DFT results

cubic titanium (Ti) (space group Pm-3n)
functional: MACE-MPA-0 (machine-learned potential)
average volume per atom: 17 A^3/atom
expt.: Ti (P63/mmc): volume 17.64 Å³/atom (diffraction)

SnIBr2 (space group C2/m), -1% biaxial strain in the (001) plane
functional: rev-vdW-DF2
average volume per atom: 42 A^3/atom

Ni2ZrSnO6 (space group R3), spins alternating (0001) planes
functional: DFT-PBEsol
average volume per atom: 11 A^3/atom

Ca4Ni4Al (space group C2/m), +1.5% biaxial strain in the (010) plane
functional: DFT-HSE06
average volume per atom: 21 A^3/atom

monoclinic C16H10HgN4S4 (space group C2)
functional: r²SCAN+D3(BJ)
average volume per atom: 12 A^3/atom
expt.: volume 12.51 Å³/atom (105 K, diffraction)

orthorhombic lead chlorobromide (PbBrCl) (space group Cmmm)
functional: rev-vdW-DF2
average volume per atom: 37 A^3/atom

tetragonal Re4Ti5W (space group P4/mmm), at a pressure of 4 GPa
functional: MACE-MPA-0 (machine-learned potential)
average volume per atom: 15 A^3/atom

Pd2CuSn (space group Pmma)
functional: PET-MAD-S 1.6 (machine-learned potential)
average volume per atom: 15 A^3/atom

tetragonal HgPb3Te4 (space group P4/mmm), at a pressure of 6 GPa
functional: DFT-r2SCAN
average volume per atom: 30 A^3/atom

Zr3Pt2NiGe3 (space group P3m1), +0.5% biaxial strain in the (11-20) plane
functional: PET-OMAD-S (machine-learned potential)
average volume per atom: 18 A^3/atom

tetragonal CaF4Sr (space group P4/mmm), biaxially strained by -2% in the (001) plane
functional: DFT-HSE06
average volume per atom: 15 A^3/atom

trigonal Cd6SSeTe4 (space group P3m1)
functional: MACE-MPA-0 (machine-learned potential)
average volume per atom: 34 A^3/atom

Ag10AlCd (space group C2/m), -2.25% biaxial strain in the (010) plane
functional: DFT-PBEsol
average volume per atom: 16 A^3/atom

monoclinic In2Se3Ti (space group P21/m)
functional: rev-vdW-DF2
average volume per atom: 25 A^3/atom

triclinic Cl4GaHg (space group P-1)
functional: DFT (LDA)
average volume per atom: 24 A^3/atom

monoclinic scandium(III) oxide (Sc2O3) (space group C2/m)
functional: DFT-PBEsol
average volume per atom: 12 A^3/atom
expt.: Sc2O3 (Ia-3): volume 11.92 Å³/atom (diffraction)

rhombohedral CuHg6 (space group R-3m)
functional: PET-MAD-S 1.6 (machine-learned potential)
average volume per atom: 23 A^3/atom

hexagonal germanium monoselenide (GeSe) (space group P63/mmc), at a pressure of 0.5 GPa
functional: rMS-RPBEl
average volume per atom: 23 A^3/atom
expt.: GeSe (Pnma) at ambient pressure: volume 22.57 Å³/atom (diffraction)

hexagonal CKO5Pu (space group P63/mmc)
functional: DFT-r2SCAN
average volume per atom: 14 A^3/atom
expt.: volume 13.78 Å³/atom (diffraction)

orthorhombic SiV5 (space group Cmmm), biaxially strained by -2% in the (001) plane
functional: PET-MAD-S 1.6 (machine-learned potential)
average volume per atom: 13 A^3/atom

orthorhombic GeNV3 (space group Cmcm), biaxially strained by +2.4% in the (001) plane
functional: DFT-PBEsol
average volume per atom: 12 A^3/atom

Ga3AlPAs3 (space group Pmm2), +1.5% uniaxial strain along [100]
functional: GFN1-xTB (tight binding)
average volume per atom: 23 A^3/atom

tetragonal Al2GaIn2Sb5 (space group I-4m2)
functional: PET-OMAD-S (machine-learned potential)
average volume per atom: 31 A^3/atom

CoPt3 (space group Pm-3m), -0.75% uniaxial strain along [110]
functional: MEAM (force field)
average volume per atom: 14 A^3/atom
expt.: unstrained CoPt3 (Pm-3m): volume 14.06 Å³/atom (diffraction)